{"compound": "monoclinic Ge2N2O", "space_group": "Cm, monoclinic", "system": "point defect V_{O}×, 30-atom cell, from the pure elements", "method": "LAK", "remark": "doubtful: it includes the strain energy of another functional's geometry", "E_f [eV]": 3.54}
{"compound": "2H epsilon-GaSe", "method": "PBEsol+D3(BJ)", "remark": "doubtful: it includes the strain energy of another functional's geometry", "formation energy [eV per atom]": -0.50, "experiment": "formation enthalpy = -159 kJ/mol (298 K)"}
{"compound": "trigonal Ru7Ir3", "space_group": "P3m1, trigonal", "system": "point defect Mn_{Ru} (site 6 of 7), 14.3% Mn", "method": "r2SCAN", "DOS within ~0.4 eV of EF [states/eV per atom]": 0.839}
{"compound": "Ni3Te2", "space_group": "P21/m", "system": "(010) surface, 7.5 Å film", "method": "r2SCAN", "electron work function [eV]": 4.74}